First-principles data

Calculations on Zn$_5$S$_4$Te [I$\bar{4}$m2, no. 119] with DFT-LDA yield a calculated direct band gap of 1.182 eV.
With WC, we obtain for Ga$_2$BAs$_3$ [I$\bar{4}$m2, no. 119] a calculated direct band gap of 0.687 eV.
With optB88-vdW, we obtain for SrGe$_4$Se$_5$ [Immm, no. 71] a calculated direct band gap of 0.806 eV.
With SCAN0, we obtain for HgZnSSe [Pmm2, no. 25] a calculated direct band gap of 1.850 eV.
Calculations on Cs$_3$H$_2$F [Immm, no. 71] (pressure: 1.5 GPa) with HSE06 hybrid DFT yield a calculated direct band gap of 3.807 eV.
Calculations on In2TeSe [R3m] with HSEsol yield a calculated direct band gap of 0.672 eV.
Calculations on Cd$_4$Hg$_2$STe$_5$ [P3m1, no. 156] (+2% (0001) biaxial strain, out-of-plane dimension fixed) with TM (remark: doubtful: the gap is so narrow that the bands may be crossed or inverted) yield a calculated direct band gap of 0.021 eV.
With r2SCAN meta-GGA, we obtain for Ca$_3$PbO$_5$ [P$\bar{4}$3m, no. 215] a calculated direct band gap of 1.120 eV.
With GW (G0W0 from HSE06), we obtain for 3R-MoS2 [R3m] a calculated direct band gap of 2.394 eV.
Calculations on NaBaSF [P4/nmm] with HSE06 hybrid DFT yield a calculated direct band gap of 4.357 eV.
Calculations on Cs3K2AuSb2 [R-3m] with PBE0 yield a calculated direct band gap of 2.650 eV.
With HSE06 hybrid DFT, we obtain for lucabindiite (KAs$_4$O$_6$Cl) a calculated direct band gap of 4.772 eV.
Calculations on K$_2$SnH$_6$ [P$\bar{3}$m1, no. 164] with HSE06 hybrid DFT yield a calculated direct band gap of 2.176 eV.
With r²SCAN+D3(BJ)-ATM, we obtain for HgZnCdSe$_3$ [Cc, no. 9] (+2% strain applied along the [010] axis) a calculated direct band gap of 0.561 eV.
With rSCAN, we obtain for In3GaP2Sb2 [Pmm2] (remark: doubtful: the gap is so narrow that the bands may be crossed or inverted) a calculated direct band gap of 0.050 eV.
With DD-RSH-CAM, we obtain for MgCd$_2$BeS$_4$ [Pm, no. 6] a calculated direct band gap of 3.636 eV.
With LDA (VWN), we obtain for Ga$_2$AlNP$_2$ [I$\bar{4}$m2, no. 119] (-1.2% equibiaxial strain in (001)) a calculated direct band gap of 0.507 eV.
With DD-RSH-CAM, we obtain for Ca$_5$B$_3$O$_9$F [Cm, no. 8] (pressure: 6 GPa) a calculated direct band gap of 8.756 eV.
Calculations on CsRbAg2BrCl3 [Cm] with M11 yield a calculated direct band gap of 8.693 eV.
With LAK, we obtain for Mg$_3$MoP$_4$ [Pmn2$_1$, no. 31] (-1% strain applied along the [100] axis) a calculated direct band gap of 1.224 eV.
With HSE06 hybrid DFT, we obtain for Lu2O2S [P-3m1] a calculated direct band gap of 4.250 eV. In the lab, it shows a band gap of 4.48 eV (powder, diffuse reflectance).
With HSE06 hybrid DFT, we obtain for Mg$_3$Zn$_3$S$_2$Se$_4$ [Cm, no. 8] (fixed Cd$_3$Zn$_3$S$_2$Se$_4$ cell) a calculated direct band gap of 2.816 eV.
With evGW@r²SCAN, we obtain for InGa$_2$Al$_2$Sb$_5$ [Cm, no. 8] a calculated direct band gap of 1.358 eV.
Calculations on NiAs-type MgSe with HSE06 hybrid DFT yield a calculated direct band gap of 3.376 eV. Experiment gives MgSe (zinc blende, F-43m) a band gap of 4.05 eV (300 K).
Calculations on GaIn$_4$N$_5$ [I4/m, no. 87] with HSE06 hybrid DFT yield a calculated direct band gap of 2.113 eV. As measured, Ga0.2In0.8N (alloy, P63mc) has a band gap of 0.98 eV (film, 10 K, photoluminescence).
Calculations on InAl4As4Sb [I-4m2] (on the lattice of GaAl4As4Sb) with PBEsol+SOC yield a calculated direct band gap of 0.772 eV.
Calculations on MgCd2WO6 [R3] (at 2.5 GPa) with OFR2 (remark: doubtful) yield a calculated direct band gap of 2.648 eV.
With r²SCANh, we obtain for SnGe2N4 [Imma] (+1.5% biaxial strain in the (010) plane, other dimensions held) a calculated direct band gap of 1.692 eV.
Calculations on BaSr$_3$H$_4$P$_4$ [Imm2, no. 44] with DD-r²SCANH+SOC yield a calculated direct band gap of 2.479 eV.
With GW (G0W0 from r²SCAN), we obtain for LiScO$_2$ [I4$_1$/amd, no. 141] (fixed LiAlO$_2$ cell) a calculated direct band gap of 5.982 eV.
With DFT-LDA, we obtain for Na$_2$HfBr$_6$ [C2/m, no. 12] a calculated direct band gap of 2.779 eV.
With TASK, we obtain for HfZrS$_4$ [P2/m, no. 10] a calculated direct band gap of 1.913 eV.